Calculated properties

| Compound | Space group | observed | Theory | Volume [Å³ per atom] |
|---|---|---|---|---|
| Y6Pt13Ga4 | Im-3m | volume 18.33 Å³/atom (293 K, diffraction) | r2SCAN | 18.6 |
| P | Imma | P (Cmce): volume 19.03 Å³/atom (293 K, diffraction) | r2SCAN | 16.0 |
| Co7NiSi16 | Fm-3m | - | r2SCAN | 12.5 |
| Fe4CoNi7 | P-1 | - | r2SCAN | 11.0 |
| SrY5Mg6 | Immm | - | r2SCAN | 29.0 |
| AgSb2As | P4mm | - | r2SCAN | 24.3 |
| LaIrGe | I41md | - | r2SCAN | 22.7 |
| Sr4CuRh2O9 | C2 | - | r2SCAN+U | 13.5 |
| Lu2GeO5 | P21/c | - | r2SCAN | 12.8 |
| K4WO5 | P-1 | - | r2SCAN | 17.8 |
| Ba3Cu2Sc2O5S2 | I4/mmm | - | r2SCAN | 16.7 |
| Li2Nb3Cl9 | C2/m | - | r2SCAN | 25.6 |
| Ca2RhCu3Ge4 | P-4m2 | - | r2SCAN | 17.4 |
| Pd2CuZn3Al3 | P-62m | - | r2SCAN | 14.2 |
| Sc6Zr2Ag | P-62m | - | r2SCAN | 23.3 |
| MgAgZn2 | I-4m2 | - | r2SCAN | 16.1 |
| IrVI6 | P-31m | - | r2SCAN+U+rVV10 | 34.5 |
| Ba2PdAs3 | Fmmm | - | r2SCAN+rVV10 | 26.9 |
| Pd8AsTe2 | C2/m | - | r2SCAN | 16.9 |
| LaRu2Zn2B | P4/mmm | - | r2SCAN | 16.3 |
| Sr2Fe2(PO4)3F2 | P-1 | - | r2SCAN+U | 12.9 |
| RbCoZnH6 | P312 | - | r2SCAN | 11.4 |
| Sr4Ge3Si | Pmm2 | - | r2SCAN | 28.5 |
| CsTlBeF4 | P21/m | - | r2SCAN | 18.2 |